First-principles data

TiMo2 (Fmmm, no. 69), +1% biaxial strain in the (010) plane; DFT (PBE); volume per atom: 16.2 A^3/atom
NbMo3S3Se2Te3 (Pm, no. 6), +1.5% uniaxial strain along [100]; PBE+D3(BJ); longest center-to-vertex distance in the Se coordination polyhedron: 2.556 angstrom; mean lateral strain ε_lat: -0.257 %
AlGaZnO4 (R3m, no. 160); DFT (PBE); effective mass of electrons: 0.25 m_0
CuCNTe (R3m, no. 160); PBE+D3; effective mass of electrons: 0.73 m_0
Ta2O5 (Pbam, no. 55); MACE-MPA-0+D3(BJ) (machine-learned potential) (remark: doubtful: it relaxed to a cell whose proportions differ from the given one's by over 8%); volume per atom: 16.6 A^3/atom; vs experiment: Ta2O5 (Pmmm): volume 12.73 Å³/atom (diffraction)
graphite (C) (P63/mmc, no. 194), +3% biaxial strain in the (0001) plane; GFN1-xTB (tight binding); strain energy: 66.05 meV atom⁻¹; average in-plane stress (tensile positive): 38.66 GPa
Zr5Al2C3 (R-3m), -1.6% biaxial strain in the (11-20) plane; PET-MAD-S 1.6 (machine-learned potential); volume per atom: 16.2 A^3/atom
GeSi15 (Amm2), +0.5% biaxial strain in the (010) plane; revTPSS; mh* (harmonic average over directions): 0.226 m_0
Fe3Co5 (Pm, no. 6); r2SCAN meta-GGA; net spin moment: 2.12 μ_B/atom
Ti7Co6B8 (P6/m); DFT (PBE); cell length a: 8.808 angstrom; c-axis lattice parameter: 3.142 angstrom
zincblende CdSe; DFT (PBEsol); volume per atom: 28.1 A^3/atom; vs experiment: CdSe (P63mc): volume 28.05 Å³/atom (diffraction)
rutile TiO2 (P42/mnm, no. 136); DFT (PBEsol); elastic stiffness constant C33: 500.1 GPa; elastic stiffness constant C44: 120.1 GPa; Poisson's ratio νH in the Hill approximation: 0.289; vs experiment: C33 483.95 GPa (rutile, single crystal, 298 K), C44 125 GPa (rutile, single crystal, 293 K), Poisson's ratio 0.278 (rutile)
WNbSi4 (Cmme); SCAN (remark: doubtful: it includes the strain energy of another functional's geometry); ΔHf: -0.35 eV/atom
MoFeB8 (C2/m, no. 12), -2.25% uniaxial strain along [010], other dimensions held; MACE-MPA-0 (machine-learned potential); strain energy: 5.547 meV atom⁻¹; uniaxial stress (+ tensile, − compressive): -10.06 GPa
YScO3 (P3m1, no. 156); DFT (PBE); effective mass of electrons: 0.99 m_0
WMo3S8 (Pmm2, no. 25), +2.4% biaxial strain in the (010) plane, other dimensions held; HSE06@PBE; computed Eg^dir: 1.908 eV
Li2VF6 (P-3m1, no. 164); r2SCAN meta-GGA (remark: doubtful: it includes the strain energy of another functional's geometry); ΔHf: -3.07 eV/atom
rocksalt TiN (Fm-3m, no. 225), -1% uniaxial strain along [110]; GFN1-xTB (tight binding); strain energy: 0.722 meV atom⁻¹; uniaxial stress (+ tensile, − compressive): -2.759 GPa
NiAs2O6 (P-31m), +1% biaxial strain in the (0001) plane; DFT (PBE); net spin moment: 0.22 μ_B/atom
La2CdPb (Amm2); PET-OMAD-S (machine-learned potential); volume per atom: 31.7 A^3/atom
Sb2Te (Cmce), at 6 GPa; r2SCAN meta-GGA; DOS near EF (about ±0.4 eV): 0.398 states/eV per atom
Sn3PtS7Se (R3m), +0.5% uniaxial strain along [0001]; DFT (PBEsol) (remark: doubtful); mean electronic dielectric constant ε∞: 8.291; isotropically averaged refractive index n(λ → ∞): 2.879
InAlN2 (P3m1, no. 156), -0.8% biaxial strain in the (0001) plane; CHGNet 0.3.0+D3(BJ) (machine-learned potential); volume per atom: 12.9 A^3/atom
Cd2GeSiO6 (R3, no. 146); DFT-LDA (remark: doubtful: it includes the strain energy of another functional's geometry); ΔHf: -2.01 eV/atom